Task: estimate the DFT (PBEsol) result for ordered Co2Si0.75Ge0.25 (space group Pm).
Answer: unit cell dimension a 4.845 Å, b lattice parameter 3.692 Å, length of lattice vector c 7.017 Å, theoretical density 8.314 g/cm³, average nearest-neighbor distance 2.294 Å and conventional unit cell angle β 90.13 °

Task: estimate the r2SCAN+rVV10 result for GeBiSb3Te7 (space group P3m1).
Answer: E_form -0.14 eV atom⁻¹

Q: What does SevenNet-l3i5+D3(BJ) (machine-learned potential) give for ordered Na0.25Li1.75O (space group Cm)?
A: The softest optical mode frequency at q = 0 (negative if unstable) is 182.6 1/cm.

Task: estimate the DFT (PBE) result for a nanosheet of ordered Cd0.5Zn0.5Br2 (on the lattice of CdZnCl4).
Answer: computed band gap 3.37 eV

Q: What does DFT (PBEsol) give for ZrRuN2 (space group R-3m) (-3% uniaxial strain along [11-20]) (remark: without LO-TO splitting)?
A: The highest phonon wavenumber at q = 0 (without LO–TO splitting) is 630 1/cm.

Task: estimate the DFT-LDA result for K2TaNbO6 (space group R3m) (-2.25% biaxial strain in the (0001) plane, other dimensions held) (remark: doubtful).
Answer: minimum distance from K to its nearest neighbors 2.728 Å

Q: What does PET-OMAD-S (machine-learned potential) give for Ba2TiSnO6 (space group Pmm2) (-0.8% uniaxial strain along [001])?
A: The E_strain is 0.459 meV per atom and the σ_uniaxial (tensile > 0) is -1.376 GPa.

When InF3 (R-3c) at ambient pressure is measured, the volume is 15.19 Å³/atom (diffraction).
Q: What does DFT (PBEsol) give for InF3 (space group P-3m1) (at 12 GPa)?
A: The mean atomic volume is 11.7 Å³/atom.

When In0.25Ga0.75N (alloy, wurtzite, P63mc) is measured, the band gap is 2.71 eV (film, spectroscopic ellipsometry).
Task: estimate the HSE06@PBE result for ordered In0.25Ga0.75N (space group Pm).
Answer: computed band gap 1.93 eV

Task: estimate the DFT (PBEsol) result for Zn3SSe2 (space group P-3m1).
Answer: E_form -0.44 eV atom⁻¹

Q: What does r2SCAN meta-GGA give for thenardite (sodium sulfate) (-1.5% biaxial strain in the (001) plane)?
A: The maximum distance from Na to its first-shell neighbors is 2.461 Å and the strain perpendicular to the (001) plane is 0.593 %.

Task: estimate the r2SCAN meta-GGA result for ordered SrAl0.25Ga0.75SiH (space group P3m1).
Answer: softest optical mode frequency at q = 0 (negative if unstable) 92.35 1/cm

Q: What does rev-vdW-DF2 give for GePb6C7 (space group R3m)?
A: The E_form is 1.21 eV atom⁻¹.

Task: estimate the revPBE result for NbVN2 (space group P-6) (+3% biaxial strain in the (0001) plane).
Answer: DOS near E_F (about ±0.4 eV) 0.212 states/eV per atom

Task: estimate the DFT (PBE) result for A15 Ta3Au.
Answer: DOS near E_F (about ±0.2 eV) 1.449 states/eV per atom

Q: What does DFT (PBE) give for Sr2TiSnO6 (space group I4/m) (on the lattice of Sr2HfSnO6)?
A: The static k value is 68.5.

Task: estimate the DFT (PBE) result for PbZrO3 (lead zirconate) (space group Pm-3m) (at 5 GPa).
Answer: computed band gap 2.37 eV

Task: estimate the HSE06@PBE result for K2SeBr6 (potassium hexabromoselenate) (space group Fm-3m) (+0.75% biaxial strain in the (001) plane).
Answer: computed band gap 2.42 eV

Q: What does GFN1-xTB (tight binding) give for ordered Si0.5Sn0.5 (space group Pmma) (-3.6% biaxial strain in the (100) plane)?
A: The E_strain is 25.39 meV per atom and the avg. in-plane stress (+ = tension) is -4.034 GPa.

Q: What does DFT (PBEsol) give for ordered ZnTe0.75S0.25 (space group Cm)?
A: The effective mass of electrons is 0.12 mₑ.

Task: estimate the DFT-LDA result for L12 Ni3Ge (space group Pm-3m) (remark: doubtful).
Answer: DOS near E_F (about ±0.2 eV) 0.449 states/eV per atom

Q: What does DFT (PBE) give for MnPdCo2 (space group P4mm) (-0.75% uniaxial strain along [001])?
A: The mean atomic volume is 12.7 Å³/atom.

When AgI (P63mc) is measured, the band gap is 2.8 eV.
Q: What does HSE06 hybrid DFT give for β-silver iodide (space group P63mc)?
A: The computed minimum direct band gap is 1.964 eV.

Q: What does DFT (PBE) give for BaAg2TiSe4 (space group I222) (-3% biaxial strain in the (010) plane)?
A: The computed band gap is 0.33 eV.

Q: What does MACE-MPA-0+D3(BJ) (machine-learned potential) give for ordered W0.5Mo0.5S1.75Se0.25 (space group Cm) (-1% uniaxial strain along [001])?
A: The E_strain is 1.436 meV per atom and the σ_uniaxial (tensile > 0) is -2.517 GPa.

Q: What does DFT (PBEsol) give for T1-phase sodium niobate (on the lattice of AgNbO3)?
A: The average nearest-neighbor distance is 2.080 Å and the Na-site bond distance averaged over the first neighbor shell is 2.610 Å.

Task: estimate the DFT (PBEsol) result for TiO2 (titanium dioxide) (space group P6222) (-4.5% biaxial strain in the (11-20) plane).
Answer: E_strain 21.14 meV per atom and avg. in-plane stress (+ = tension) -3.554 GPa

Task: estimate the MACE-MPA-0 (machine-learned potential) result for RhCo4Ag (space group P-6).
Answer: Voigt–Reuss–Hill shear modulus 58.68 GPa, isotropic Young's modulus in the Voigt–Reuss–Hill (VRH) scheme 156.1 GPa, C11 228.2 GPa, C12 116.3 GPa, C13 102.5 GPa and C33 282.7 GPa

Task: estimate the DFT (PBEsol) result for HfNiGe2 (space group Pmn21) (+2.4% uniaxial strain along [001], other dimensions held).
Answer: DOS near E_F (about ±0.2 eV) 0.410 states/eV per atom, E_strain 4.970 meV per atom and σ_uniaxial (tensile > 0) 4.518 GPa

Q: What does PET-OMAD-S (machine-learned potential) give for ordered Sn0.25Si0.25Ge0.5 (space group R3m) (+3% biaxial strain in the (0001) plane)?
A: The E_strain is 15.96 meV per atom and the avg. in-plane stress (+ = tension) is 3.382 GPa.

Task: estimate the GLLB-SC result for BeZnS2 (space group P3m1) (remark: doubtful).
Answer: effective mass of electrons 0.27 mₑ

Q: What does HSE06@PBE give for AlB2As3 (space group Cmcm)?
A: The computed minimum direct band gap is 1.120 eV.